Computed values

trigonal LaYO<sub>3</sub> (space group P3m1), -1.2% biaxial strain in the (0001) plane by GW (G0W0@PBE) → theoretical energy band gap 5.90 eV
monoclinic Ti<sub>5</sub>HfCN<sub>5</sub> (space group Cm), -0.5% uniaxial strain along [100] by PET-MAD-S 1.6 (machine-learned potential) → strain energy E<sub>s</sub> 0.348 meV/atom, longitudinal stress in uniaxial tension (+) or compression (−) -2.249 GPa
monoclinic ordered SnPbSe<sub>0.5</sub>Te<sub>1.5</sub> (space group Pm) by DFT (r2SCAN) → effective mass of electrons 0.19 m0
δ-TaN (space group Fm-3m) by DFT (PBE) → average DOS within approximately ±0.2 eV of the Fermi level 0.404 states/eV per atom, ⟨v<sub>F</sub>⟩ 9.911 10⁵ m/s
weberite-type Y<sub>3</sub>TaO<sub>7</sub> (space group C222<sub>1</sub>), +2% uniaxial strain along [010] by DFT (PBEsol) → atomic volume 13.2 Å^3/atom; vs experimental value: unstrained Y3TaO7 (C2221): volume 13.17 Å³/atom (diffraction)
monoclinic IrCu<sub>5</sub> (space group C2/m) by DFT (PBEsol) → average distance from the Ir site to its 12 nearest neighbors 2.580 Å
PdTe<sub>2</sub>, free-standing 2D crystal, +2% biaxial strain in its plane by optB88-vdW → m<sub>h</sub>* (harmonic average over directions) 1.316 m0, strain energy E<sub>s</sub> 5.274 meV/atom, average in-plane stress (tensile positive) 0.632 N/m
triclinic ordered Cs<sub>0.5</sub>Rb<sub>1.5</sub>CoO<sub>2</sub> (space group P-1) by DFT (r2SCAN) → maximum atom-resolved spin moment 2.420 Bohr magnetons
cubic KNbO<sub>3</sub> (space group Pm-3m) by GW (G0W0@PBE) → theoretical lowest direct band-gap energy E<sub>dir</sub> 3.095 eV
ScAu2FeO4 (space group P-3m1) by DFT (PBE) (remark: not the ground state) → atomic volume 13.5 Å^3/atom
CrPCl, free-standing 2D crystal, +2% uniaxial strain in its plane, at right angles to a shortest lattice vector by DFT (PBEsol) → average nearest-neighbor distance 2.335 Å, height difference Δz between the highest and lowest atoms 2.552 Å, smallest first-neighbour distance of phosphorus 2.244 Å, maximum first-shell bond length around phosphorus 2.255 Å, resulting in-plane strain in the transverse direction -0.572 %
HfCrN2 (space group P-6m2) by PET-OMat-S (machine-learned potential) (remark: without LO-TO splitting) → highest Γ-point phonon frequency 603 cm-1
ZrTaSi2 (space group P21/m), -0.8% uniaxial strain along [001] by DFT (PBEsol) → maximum first-shell bond length around tantalum 2.780 Å, average transverse strain 0.248 %
CuSb2Au (space group Cmmm) by DFT (PBE) (remark: doubtful) → ⟨v<sub>F</sub>⟩ 11.36 10⁵ m/s
MnAl<sub>2</sub>O<sub>4</sub> spinel (space group Fd-3m) by LDA+U → maximum atom-resolved spin moment 4.422 Bohr magnetons; vs experimental value: ordered moment 3.58 μB (spinel, for Mn, 4.2 K, tetrahedral site, inversion 0.042, not corrected for inversion, neutron diffraction)
orthorhombic KFeHf<sub>2</sub>O<sub>6</sub> (space group Amm2) by DFT (PBEsol) → enthalpy of formation -2.54 eV atom⁻¹
tetragonal ordered Cd<sub>0.5</sub>Hg<sub>0.5</sub>Te (space group P-4m2) by PBE+D3 → C33 64.23 GPa, C44 20.21 GPa, Poisson's ratio (Hill) 0.371, v<sub>L</sub> (polycrystal) 3.202 km s⁻¹, aggregate shear-wave velocity V<sub>S</sub> 1.449 km s⁻¹, Debye characteristic temperature from elastic data 149.7 K
cubic ordered GaSb<sub>0.75</sub>P<sub>0.25</sub> (space group P-43m) by PET-OMAD-S (machine-learned potential) → bulk elastic modulus 54 GPa
rhombohedral CaCeAl<sub>2</sub>O<sub>6</sub> (space group R32), at 2 GPa by PET-OMat-S (machine-learned potential) → atomic volume 10.4 Å^3/atom
tetragonal Ti<sub>2</sub>TaWRu<sub>4</sub> (space group P4/mmm) by PET-OMat-S (machine-learned potential) → min. optical phonon freq. at Γ (imag. as negative) 60.27 cm-1
hexagonal WP<sub>2</sub> (space group P6<sub>3</sub>/mmc) by PET-OMAD-S (machine-learned potential) (remark: without LO-TO splitting) → highest Γ-point phonon frequency 527 cm-1; vs experimental value: WP2 (C2/m): highest zone-centre phonon 508 cm⁻¹ (single crystal, Raman scattering)
monoclinic HfSnGe<sub>4</sub>Si<sub>2</sub>O<sub>16</sub> (space group C2/m), +4.5% shear strain between [001] and [010] by mBJ → effective mass of electrons 0.38 m0
monoclinic Na<sub>3</sub>Li<sub>3</sub>CdBr<sub>8</sub> (space group C2/m), +0.75% biaxial strain in the (100) plane by PW91 → theoretical lowest direct band-gap energy E<sub>dir</sub> 3.581 eV
orthorhombic HfZrTiN<sub>3</sub> (space group Imm2), +1.6% biaxial strain in the (001) plane, other dimensions held by PET-MAD-S 1.6 (machine-learned potential) → strain energy E<sub>s</sub> 9.197 meV/atom, average in-plane stress (tensile positive) 7.927 GPa
TiF (space group P63mc), at 10 GPa by DFT (r2SCAN) → average DOS within approximately ±0.2 eV of the Fermi level 0.260 states/eV per atom, spin polarization around the Fermi energy -38.82 %, maximum atom-resolved spin moment 0.643 Bohr magnetons
tetragonal SrPbSn<sub>2</sub>O<sub>6</sub> (space group I4mm) by DFT (PBE) → atomic volume 14.1 Å^3/atom
KBiNb2O6 (space group P4/mmm), at 2.5 GPa by RPBE → average DOS within approximately ±0.2 eV of the Fermi level 0.421 states/eV per atom
trigonal GeIn<sub>3</sub>SbSe<sub>7</sub> (space group P3m1), on the lattice of GeBi3SbSe7 by HSEsol → theoretical energy band gap 0.45 eV
Y2Sc4AlN7 (space group Imm2), +3% uniaxial strain along [100] by DFT (PBE) → maximum first-shell bond length around nitrogen 2.423 Å, average transverse strain -0.546 %
trigonal Ga<sub>2</sub>CS (space group P3m1), +1% biaxial strain in the (0001) plane by DFT (PBE) → strain energy E<sub>s</sub> 2.302 meV/atom, average in-plane stress (tensile positive) 2.385 GPa
Ti3MoCN3 (space group Amm2, #38), -1% biaxial strain in the (001) plane by GFN1-xTB (tight binding) → strain energy E<sub>s</sub> 1.578 meV/atom, average in-plane stress (tensile positive) -3.414 GPa
orthorhombic CuTaS<sub>3</sub> (space group Pnma), +1% biaxial strain in the (001) plane by DFT (PBEsol) → effective mass of electrons 0.92 m0